Calculated properties

With DFT-r2SCAN, we obtain for Ni3Zn2Si (P-3m1, no. 164) a ρ of 8.21 g/cm3, a cohesive energy of 3.94 eV per atom and a total DOS at the Fermi energy of 0.47 per eV per atom.
Calculations on MgNi2O4 (Imma, no. 74) with r²SCAN+U yield a largest altermagnetic splitting between spin-up and spin-down bands of 0.53 eV, an avg. altermagnetic splitting ΔE_avg of 0.062 eV and an energy by which the lowest altermagnetic ordering is favored over its best non-AM competitor of 27.4 meV per magnetic atom.
Calculations on cubic perovskite MgCoH3 (double counting: following, kelvin: 1200) with PBEsol+DMFT at 1200 K, paramagnetic yield an E_g (DMFT, paramagnetic) of 0.0 eV, a m*/m_DFT from DMFT of 1.4, a DMFT Sommerfeld coefficient per mole of formula units of 3.0 mJ/(mol K²), a largest dynamically screened local magnetic moment along a single axis in the paramagnetic phase (DMFT) of 0.3 Bohr magnetons and a largest DMFT instantaneous local moment m_inst along the spin quantisation axis of 1.21 Bohr magnetons.
With HSEsol, we obtain for Cs2AcBr5 (Pnma) a formation energy per atom of -2.17 eV per atom.
With r²SCAN+rVV10, we obtain for LaMoF7 (Pmmn, no. 59) a mean atomic volume of 13.4 Å³/atom.
With DFT-HSE06, we obtain for CsZnGaS3 (C2221) a computed E_g^dir of 3.95 eV.
Calculations on CuAsO4 (C2/c) with DFT-r2SCAN yield a computed E_g^dir of 1.30 eV.
Calculations on BaPbZrO4 (Cm, no. 8) with DFT-HSE06 yield a computed E_g^dir of 3.27 eV, a ρ of 7.23 g/cm3 and a decomposition energy (negative if stable) of 123 meV/atom.
Calculations on BaMg2P2 (I4/mmm, no. 139) with DFT-r2SCAN yield a mean atomic volume of 24.1 Å³/atom.
With DFT-HSE06, we obtain for RbBiS2 (R-3m, no. 166) a computed electronic band gap of 2.02 eV. When it is measured, the band gap is 1.36 eV (300 K, thermal gap).
With DFT-r2SCAN, we obtain for lutetium(III) chloride (P-31m, no. 162) a mean atomic volume of 30.6 Å³/atom.
Calculations on AgAsCl (P-3m1, no. 164) with r²SCAN+rVV10 yield a shear modulus μ of 12.6 GPa and a Young's modulus E of 33.1 GPa.
Calculations on BaUTiO6 (P21/c) with r²SCAN+U yield a ρ of 6.18 g/cm3 and a decomposition energy (negative if stable) of -2 meV/atom.
Calculations on KSnAs (P6_3mc, no. 186) with optB86b-vdW yield a mean atomic volume of 31.6 Å³/atom. Experiment gives KSnAs (P63mc) a volume of 31.21 Å³/atom (diffraction).
With DFT-r2SCAN, we obtain for Ca2PdPt2Be (C2/m, no. 12) a formation energy per atom of -0.84 eV per atom.
Calculations on FeIrS4 (P2_1/c, no. 14) with DFT-r2SCAN (remark: the magnetic order is undecided) yield a magnetic moment per atom of 0.07 μB/atom.
Calculations on ScBeGa (P63/mmc) with DFT-r2SCAN yield a bulk modulus B_0 of 96 GPa.
With r²SCAN linear response, we obtain for Cs2MnPdCl6 (R-3m, no. 166) (transition: Néel) a θ_CW (linear response) of -173 K, a magnon bandwidth from linear-response theory of 451 meV and a magnon velocity from linear response of 24.3 km s⁻¹.
Calculations on Li2AgLuCl6 (C2/m, no. 12) with DFT-HSE06 yield a computed electronic band gap of 5.09 eV.
Calculations on alpha-MgH2 (P42/mnm) with DFT-r2SCAN yield a mean atomic volume of 10.1 Å³/atom. In experiments on it, the volume is 10.27 Å³/atom (diffraction).
With DFT-r2SCAN, we obtain for RbKFe2O4 (P2_1, no. 4) a formation energy per atom of -1.79 eV per atom.
Calculations on GdNiP (P-6m2, no. 187) with DFT-r2SCAN yield a magnetic moment per atom of 2.44 μB/atom.
With HSEsol, we obtain for CsBiTe2 (R-3m, no. 166) a mean atomic volume of 39.3 Å³/atom.
Calculations on GdRuAl4Ge2 (R-3m) with DFT-r2SCAN (remark: the magnetic order is undecided) yield a maximum atomic magnetic moment μ_max of 7.05 Bohr magnetons, a saturation magnetization of 0.00 T, a magnitude of the spin polarization at the Fermi level of 0.0 % and a magnetic energy difference ΔE = E_other − E_FM (lowest-energy other order) of -2 meV per magnetic atom.
Calculations on Tl2SnTe2 (Cm, no. 8) with r²SCAN+rVV10 yield a ρ of 7.86 g/cm3, a decomposition energy (negative if stable) of 27 meV/atom and a cohesive energy of 2.93 eV per atom.
Calculations on Y2Cu2O5 (C2/c, no. 15) with DFT-r2SCAN (remark: the magnetic order is undecided) yield a magnetic moment per atom of 0.22 μB/atom.
With r²SCAN+U, we obtain for LiV2F5 (Imm2, no. 44) a transport spin polarization for the optimal current direction of 0.0 %, a largest altermagnetic splitting between spin-up and spin-down bands of 0.00 eV, an avg. altermagnetic splitting ΔE_avg of 0.000 eV and an energy by which the lowest altermagnetic ordering is favored over its best non-AM competitor of -4.6 meV per magnetic atom.
With r²SCAN+U, we obtain for Fe2O3 (Cmc21) a magnetic moment per atom of 0.00 μB/atom. In experiments on Fe2O3 (γ, Fd-3m), the saturation moment per atom is 0.48 μB (per Fe8/3O4 formula unit).
With DFT-r2SCAN, we obtain for MgVO3 (R3c, no. 161) a magnetic moment per atom of 0.20 μB/atom.
Calculations on YCuS2 (P21/c) with DFT-PBE yield a mean atomic volume of 18.8 Å³/atom. When YCuS2 (Pnma) is measured, the volume is 21.06 Å³/atom (diffraction).
With DFT-PBE, we obtain for LaRh2Ga3 (P6/mmm) a formation energy per atom of -0.73 eV per atom.
With DFT-r2SCAN, we obtain for CaMnTeO6 (P312) a magnetic moment per atom of 0.00 μB/atom.